Calculated properties

With HSE06@PBE, we obtain for GeSi3O8 (space group C2/m) a theoretical energy band gap of 5.92 eV. Calculations on an ultrathin sheet of Se4SnW with LDA yield a work function Φ of 5.30 eV. With PBEsol, we obtain for ReW (space group No. 65) ((100)-plane biaxial strain: +1%) a density of states within about 0.2 eV of the Fermi energy of 0.841 states/eV per atom, a ⟨vF⟩ of 6.792 10⁵ m/s, an E_strain of 4.596 meV per atom and a mean in-plane stress σ∥ (positive = tensile) of 4.499 GPa. With CHGNet 0.3.0 (machine-learned potential), we obtain for AlN5Sc4 (space group No. 139) (under 5 GPa pressure) a min. optical phonon freq. at Γ (imag. as negative) of -219.4 cm⁻¹. Calculations on Ge4N4OS (space group Cm) (-1% biaxial strain in the (001) plane) with HSE06@PBE yield a theoretical energy band gap of 4.17 eV. Calculations on TiZrO4 (space group Cmmm) (at 5 GPa) with PW91 yield a theoretical energy band gap of 2.21 eV. In the lab, TiZrO4 (alloy, Pbcn) at ambient pressure shows a band gap of 3.65 eV (diffuse reflectance at room temperature). Calculations on Ge5Si9 (space group No. 160) with revTPSS (remark: doubtful: it includes the strain energy of another functional's geometry) yield a ΔEf of 0.03 eV per atom. With PBEsol+D3(BJ), we obtain for Al2AsSb (space group R3m) a theoretical direct band gap of 0.566 eV. Calculations on YGa2AlN4 (space group P3m1) with PBE yield a hole eff. mass (directional harmonic avg.) of 0.860 mₑ. With TPSS, we obtain for NaCl-type SbY a density of states within about 0.2 eV of the Fermi energy of 0.141 states/eV per atom. With PBEsol, we obtain for CsCl-type AgMg a mean atomic volume of 17.7 Å^3/atom. In experiments on it, the volume is 16.85 Å³/atom (diffraction). Calculations on TaTiRu2 (space group P4/mmm) with LDA yield a density of states within about 0.2 eV of the Fermi energy of 0.762 states/eV per atom and a ⟨vF⟩ of 3.237 10⁵ m/s. Calculations on CuO2Sn (space group No. 99) with LDA (remark: doubtful: it relaxed to a cell whose proportions differ from the given one's by over 8%) yield a mean atomic volume of 13.7 Å^3/atom. Calculations on Ag3Al4Ti7 (space group No. 99) with MACE-MPA-0 (machine-learned potential) (remark: without LO-TO splitting) yield a highest Γ-point phonon frequency of 317 cm⁻¹. With PBEsol, we obtain for O2Ti (space group No. 154) a total energy with respect to the P6422 structure of -0.01 meV per atom. With HSE06@PBE, we obtain for GaN (space group P63/mmc) a theoretical energy band gap of 2.44 eV. In the lab, GaN (wurtzite, P63mc) shows a band gap of 3.51 eV (2 K). Calculations on Co4NiRh (space group No. 156) with PBEsol yield a density of states within about 0.2 eV of the Fermi energy of 1.265 states/eV per atom, an electron spin polarization in an energy window around EF of -45.89 % and a largest atomic spin magnetic moment of 1.711 μ_B. With LDA, we obtain for CGeOSn (space group No. 156) a mean atomic volume of 13.7 Å^3/atom. With MACE-MPA-0 (machine-learned potential), we obtain for AlGa2O6Sc (space group No. 8) a B0 of 153 GPa. Calculations on C2HfSi (space group No. 156) with GW (G0W0@PBE) yield a theoretical energy band gap of 1.23 eV. With LDA, we obtain for an ultrathin sheet of MoO3 (under an in-plane biaxial strain of +1.5%) a CBM effective mass of 0.76 mₑ. With PBE+D3(BJ), we obtain for Hf2ZrSSe5 (space group P3m1) (+1.6% biaxial strain in the (0001) plane) an E_strain of 5.243 meV per atom and a mean in-plane stress σ∥ (positive = tensile) of 2.138 GPa. With rev-vdW-DF2, we obtain for Ge3Sc2Te6 (space group No. 160) ((0001)-plane biaxial strain: -1%) a unit-cell edge length a of 4.046 Å, a lattice constant c of 65.58 Å, a calculated density of 5.751 g/cc, a mean nearest-neighbor separation of 2.826 Å, a shortest Ge nearest-neighbour distance of 2.771 Å and a longest Ge–X distance (X = first-shell neighbor) of 2.791 Å. With PBE, we obtain for Ge2Pd6Si (space group No. 143) ((0001)-plane biaxial strain: +0.8%) (remark: doubtful) an E_strain of 0.627 meV per atom.